At the r²SCAN level, Ni3InGa2 (space group P6/mmm) shows a volume per atom of 14.8 A^3/atom.
According to HSE, monoclinic Cu2In2S3Se (space group C2) has a volume per atom of 22.3 A^3/atom.
At the r²SCAN+U+rVV10 level, rhombohedral As2Ca9MnO16 (space group R-3m) shows a volume per atom of 13.6 A^3/atom.
In experiments on MoS2 (R3m), the volume is 17.61 Å³/atom (diffraction). According to vdW-DF-cx, 3R-molybdenum disulfide has a volume per atom of 17.5 A^3/atom.
According to r²SCAN, rhombohedral Be4HgSeTe4 (space group R3m) has a volume per atom of 23.8 A^3/atom.
According to r²SCAN, orthorhombic BeMoRu3Si2 (space group Pnma) has a volume per atom of 12.5 A^3/atom.
At the r²SCAN level, hexagonal Sn3Ta2Zr3 (space group P63/mcm) shows a volume per atom of 21.2 A^3/atom.
According to HSE, monoclinic GaN2OP (space group C2/m) has a volume per atom of 9.3 A^3/atom.
According to r²SCAN+U, Ni3Mo2O6 (space group C2/m) has a volume per atom of 10.7 A^3/atom.
Experimentally, Se2O5 (P21/c) has a volume of 15.85 Å³/atom (diffraction). At the r²SCAN+D4 level, monoclinic diselenium pentoxide (space group P21/c) shows a volume per atom of 15.4 A^3/atom.
According to r²SCAN+rVV10, MgAl(BO3)(CO3) (space group P2/c) has a volume per atom of 8.5 A^3/atom.
At the GGA-PBEsol level, Zr2BP (space group P63/mmc) shows a volume per atom of 16.3 A^3/atom.
According to r²SCAN+U, NaLiMo2O4 (space group C2/m) has a volume per atom of 11.0 A^3/atom.
At the r²SCAN level, BeSiSe3 (space group Cm) shows a volume per atom of 22.0 A^3/atom.
When TiO2 (P42/mnm) is measured, the volume is 10.41 Å³/atom (diffraction). At the r²SCAN+rVV10 level, titanium dioxide-II shows a volume per atom of 10.2 A^3/atom.
According to r²SCAN, monoclinic Ge4O3S5 (space group P2) has a volume per atom of 21.1 A^3/atom.
According to r²SCAN, hexagonal AsMo2Si (space group P-6m2) has a volume per atom of 15.5 A^3/atom.
According to r²SCAN, rhombohedral BiCs4Dy3S8 (space group R-3m) has a volume per atom of 29.5 A^3/atom.
At the r²SCAN level, cubic CdNaSb (space group P-43m) shows a volume per atom of 27.4 A^3/atom.
According to HSE, tetragonal As2Ir2TiZr (space group P-4m2) has a volume per atom of 17.9 A^3/atom.
At the r²SCAN+rVV10 level, tetragonal BiHg2I (space group I-42d) shows a volume per atom of 40.0 A^3/atom.
At the r²SCAN level, monoclinic O4Pt2W (space group C2/c) shows a volume per atom of 12.5 A^3/atom.
At the r²SCAN level, GeSi5As4 (space group C2/m) shows a volume per atom of 23.9 A^3/atom.
At the r²SCANh level, cubic PbPdTi (space group F-43m) shows a volume per atom of 20.3 A^3/atom.
At the r²SCAN+rVV10 level, Cd4SbP3 (space group P21) shows a volume per atom of 23.1 A^3/atom.
According to r²SCAN, monoclinic Br4MgZn (space group P21/c) has a volume per atom of 28.6 A^3/atom.
At the r²SCAN level, hexagonal TiZr (space group P-6m2) shows a volume per atom of 20.5 A^3/atom.
According to r²SCAN, cubic BaBiInO6Rb (space group F-43m) has a volume per atom of 15.3 A^3/atom.
According to r²SCAN, trigonal Ba2NNa3 (space group P-3m1) has a volume per atom of 37.2 A^3/atom.
According to r²SCANh, orthorhombic Bi4CaNb2O11Te (space group Pmc21) has a volume per atom of 15.2 A^3/atom.
At the r²SCAN+rVV10 level, monoclinic Ag2HgP8 (space group P21/c) shows a volume per atom of 19.8 A^3/atom.
At the r²SCAN level, tetragonal GeInTe2 (space group P4/mmm) shows a volume per atom of 28.5 A^3/atom.